Computed values

K2NaUBr6 in Fm-3m was studied in DFT (PBEsol), where its lowest optical phonon frequency at Γ (imaginary shown as negative) equals -47.22 cm^-1.

Within DFT (PBEsol), TiCr2AlC2 in P6_3/mmc is found to have a lowest optical phonon frequency at Γ (imaginary shown as negative) of 75.95 cm^-1.

Within r2SCAN meta-GGA, La2AuCdSi2 in P-6m2 (on the lattice of La2AuZnSi2) is found to have an average DOS within approximately ±0.2 eV of the Fermi level of 0.700 states/eV per atom.

Within r2SCAN+D3(BJ), TiPt3S3Te4Se in Cm (+0.8% biaxial strain in the (100) plane) is found to have a cell length a of 23.34 Å, a b of 3.774 Å, a lattice parameter c of 6.371 Å, a crystal density of 7.929 g/cm3, an average distance from each atom to its closest neighbor of 2.502 Å and a distance from sulfur to the closest atom in its first coordination shell of 2.362 Å.

La2Mn2CSi2 in C2/m was studied in DFT (PBEsol), where its formation energy equals -0.56 eV per atom.

Within r2SCAN meta-GGA, Zr2CoNiSi2 in C2/m is found to have a B_0 of 180 GPa.

Sn4S3Te in Amm2 (biaxial ε_∥ = -0.8%, (100) plane) was studied in DFT (PBEsol), where its strain energy per atom equals 1.078 meV atom⁻¹ and its ⟨σ_∥⟩ (tension positive) equals -0.758 GPa.

A7 P in R-3m ((0001) plane strained biaxially by -3%, remaining dimensions unchanged) was studied in DFT-LDA, where its average DOS within approximately ±0.2 eV of the Fermi level equals 0.219 states/eV per atom and its mean carrier speed at the Fermi energy equals 7.246 10⁵ m/s.

Within PET-OMat-S (machine-learned potential), Sr2Zn4Ga3Sn in P-4m2 (biaxial ε_∥ = -2.4%, (110) plane) is found to have a volume per atom of 21.4 A^3/atom.

Ru6CoCu in Pm-3 was studied in r2SCAN meta-GGA, where its formation energy equals 0.42 eV per atom.

Within MS0, ZnSbAs in P3m1 (remark: doubtful) is found to have a mean carrier speed at the Fermi energy of 9.682 10⁵ m/s.

BeK2SiTeSe3 in P1 was studied in PET-MAD-S 1.6 (machine-learned potential), where its Voigt–Reuss–Hill shear modulus equals 15.53 GPa, its modulus of elasticity (Hill average) equals 39.75 GPa, its VRH Poisson's ratio equals 0.280, its longitudinal wave velocity of the polycrystalline aggregate equals 3.765 km s⁻¹, its v_t (polycrystal) equals 2.082 km s⁻¹ and its Debye temperature derived from elastic moduli equals 228.0 K.

Within HSE06+D3, LaFCl2 in R3m is found to have a volume per atom of 24.5 A^3/atom.

Experimentally, unstrained LiAlSe2 (Pna21) has a band gap of 3.6 eV (powder, optical band gap). LiAlSe2 in I-42d ([100] axis strained by -2.4%, remaining dimensions unchanged) was studied in DD-RSH-CAM, where its computed min. direct gap equals 4.525 eV.

TiVRh in P2/c (-1.5% biaxial strain in the (001) plane) was studied in r2SCAN meta-GGA, where its cell length a equals 5.961 Å, its b equals 6.105 Å, its lattice parameter c equals 9.808 Å, its crystal density equals 7.883 g/cm3, its average distance from each atom to its closest neighbor equals 2.531 Å and its distance from vanadium to the closest atom in its first coordination shell equals 2.491 Å.

Hg4ZnSe4Te in Imm2 (biaxial ε_∥ = -2%, (001) plane) was studied in DFT (PBEsol), where its volume per atom equals 28.4 A^3/atom.